## γ-GaSe [R3m], sheet, 3 layers
HSE06@PBE results
theoretical lowest direct band-gap energy E<sub>dir</sub>: 2.143 eV
measured: GaSe (R3m): band gap = 3.0 eV (film, doped, 2 layers, 77 K, Scanning tunnelling spectroscopy)

## BiTeCl [P63mc], sheet, 2 layers
HSE06@PBE results
theoretical lowest direct band-gap energy E<sub>dir</sub>: 1.757 eV
measured: bulk BiTeCl (polar hexagonal layered, P63mc): band gap = 0.7 eV (optical spectroscopy)

## GaPO4 [C2221], (110) surface, 9.9 Å film
HSE06@PBE results
theoretical lowest direct band-gap energy E<sub>dir</sub>: 5.832 eV
measured: bulk GaPO4 (P3121): band gap = 7.1 eV

## 2H-NbLiS<sub>2</sub> (11-20) [P6<sub>3</sub>/mmc, #194], t<sub>film</sub> = 6.7 Å
HSE06@PBE results
theoretical lowest direct band-gap energy E<sub>dir</sub>: 0.643 eV

## titanium orthosilicate (010) [Cmmm, #65], t<sub>film</sub> = 6.3 Å
r²SCAN results
theoretical lowest direct band-gap energy E<sub>dir</sub>: 1.847 eV

## zinc blende indium phosphide (110), t<sub>film</sub> = 12.6 Å
PBE+D3(BJ) results
theoretical lowest direct band-gap energy E<sub>dir</sub>: 1.055 eV
measured: bulk InP (zincblende, F-43m): band gap = 1.34 eV (300 K, direct)

## ScInO<sub>3</sub> (001) [C2/m, #12], t<sub>film</sub> = 13.1 Å
PBEsol results
theoretical lowest direct band-gap energy E<sub>dir</sub>: 2.894 eV

## SnSSe [Cm, #8], two-dimensional structure, 1 ML
vdW-DF results
theoretical lowest direct band-gap energy E<sub>dir</sub>: 1.019 eV

## Ag<sub>3</sub>LiCl<sub>4</sub> (100) [C2/m, #12], t<sub>film</sub> = 12.8 Å
HSE06@PBE results
theoretical lowest direct band-gap energy E<sub>dir</sub>: 3.081 eV

## rutile tin dioxide (001) [P4<sub>2</sub>/mnm, #136], t<sub>film</sub> = 9.7 Å
PBE results
theoretical lowest direct band-gap energy E<sub>dir</sub>: 0.507 eV
measured: bulk SnO2 (rutile, P42/mnm): band gap = 3.59 eV (direct forbidden)

## NaNO2 [Imm2]
r²SCAN results
theoretical lowest direct band-gap energy E<sub>dir</sub>: 3.011 eV
measured: optical gap = 3.14 eV (293 K)

## Sr3P4 [Fdd2], (010) surface, 8.6 Å film
r²SCAN results
theoretical lowest direct band-gap energy E<sub>dir</sub>: 1.271 eV

## CdI2-type tin diselenide
HSE06@PBE results
theoretical lowest direct band-gap energy E<sub>dir</sub>: 1.462 eV
measured: smallest direct gap = 1.62 eV (CdI2 type (C6), direct transition, optical absorption)

## AlN, (001) film, about 8 Å thick, with In for the outermost Al
rSCAN results
theoretical lowest direct band-gap energy E<sub>dir</sub>: 1.816 eV

## rock salt magnesium oxide (001), t<sub>film</sub> = 12.7 Å
HSE06 results
theoretical lowest direct band-gap energy E<sub>dir</sub>: 4.955 eV
measured: bulk MgO (rocksalt, Fm-3m): band gap = 7.67 eV (direct)

## SnGeO4 [P21/c]
PBE0@PBE results
theoretical lowest direct band-gap energy E<sub>dir</sub>: 3.162 eV

## SnTe [R-3m], sheet, 3 layers
HSEsol results
theoretical lowest direct band-gap energy E<sub>dir</sub>: 0.237 eV
measured: SnTe (ferroelectric distorted rock salt, 1 unit cell thick, Fm-3m): band gap = 1.5 eV (few layers, film, 0.63 nm, (001) face, 4.7 K, scanning tunneling spectroscopy)

## rock-salt CsCl [Fm-3m], (110) surface, 7.3 Å film
HSE06 results
theoretical lowest direct band-gap energy E<sub>dir</sub>: 5.104 eV
measured: bulk CsCl (Pm-3m): band gap = 8.1 eV

## monoclinic zirconia (010), t<sub>film</sub> = 10.4 Å
HSE06@PBE results
theoretical lowest direct band-gap energy E<sub>dir</sub>: 3.494 eV
measured: bulk ZrO2 (monoclinic, P21/c): smallest direct gap = 5.3 eV (electron energy loss spectroscopy)

## KSbS<sub>2</sub> (001) [C2/c, #15], t<sub>film</sub> = 5.8 Å
PBE0@PBE results
theoretical lowest direct band-gap energy E<sub>dir</sub>: 2.895 eV
measured: bulk KSbS2 (C2/c): band gap = 1.67 eV (polycrystal, 300 K, database entry flagged as not calculated)

## Zn<sub>2</sub>Cd<sub>2</sub>MgTe<sub>5</sub> (11-20) [R3m, #160], t<sub>film</sub> = 8.9 Å
PBEsol results
theoretical lowest direct band-gap energy E<sub>dir</sub>: 1.739 eV

## SnCdSb<sub>2</sub> (11-20) [P3m1, #156], t<sub>film</sub> = 9.2 Å
optB88-vdW results
theoretical lowest direct band-gap energy E<sub>dir</sub>: 0.263 eV

## cotunnite-type barium chloride (001), t<sub>film</sub> = 18.7 Å
r²SCAN results
theoretical lowest direct band-gap energy E<sub>dir</sub>: 5.683 eV

## beta-NaFeO2-type magnesium silicon nitride (010), t<sub>film</sub> = 9.7 Å
r²SCAN results
theoretical lowest direct band-gap energy E<sub>dir</sub>: 3.688 eV
measured: MgSiN2 (Pna21): smallest direct gap = 6.35 eV (film, optical transmittance)

## ordered W<sub>0.25</sub>Mo<sub>0.75</sub>S<sub>2</sub> [Cm, #8], two-dimensional structure, 1 ML
PBE results
theoretical lowest direct band-gap energy E<sub>dir</sub>: 1.803 eV

## InScYN<sub>3</sub> [Imm2, #44]
HSE06 results
theoretical lowest direct band-gap energy E<sub>dir</sub>: 2.681 eV

## ZnSn<sub>3</sub>O<sub>4</sub> [Pmm2, #25], two-dimensional structure, 1 ML
LAK results
theoretical lowest direct band-gap energy E<sub>dir</sub>: 2.730 eV

## AlInSc<sub>3</sub>N<sub>5</sub> [I4mm, #107]
PBEsol results
theoretical lowest direct band-gap energy E<sub>dir</sub>: 0.271 eV

## ordered InSe<sub>0.5</sub>S<sub>0.5</sub> [R3m, #160], two-dimensional structure, number of layers: 3
HSE06@PBE results
theoretical lowest direct band-gap energy E<sub>dir</sub>: 1.526 eV

## InGaSb2, (11-20) film, about 9 Å thick, with As for the outermost Sb
PBEsol results
theoretical lowest direct band-gap energy E<sub>dir</sub>: 1.056 eV

## MgCd4S4Te [I-4m2], (100) surface, 6.4 Å film
PBE results
theoretical lowest direct band-gap energy E<sub>dir</sub>: 1.079 eV

## InAlSb2 [R3m], (11-20) surface, 4.5 Å film
HSE06@PBE results
theoretical lowest direct band-gap energy E<sub>dir</sub>: 1.895 eV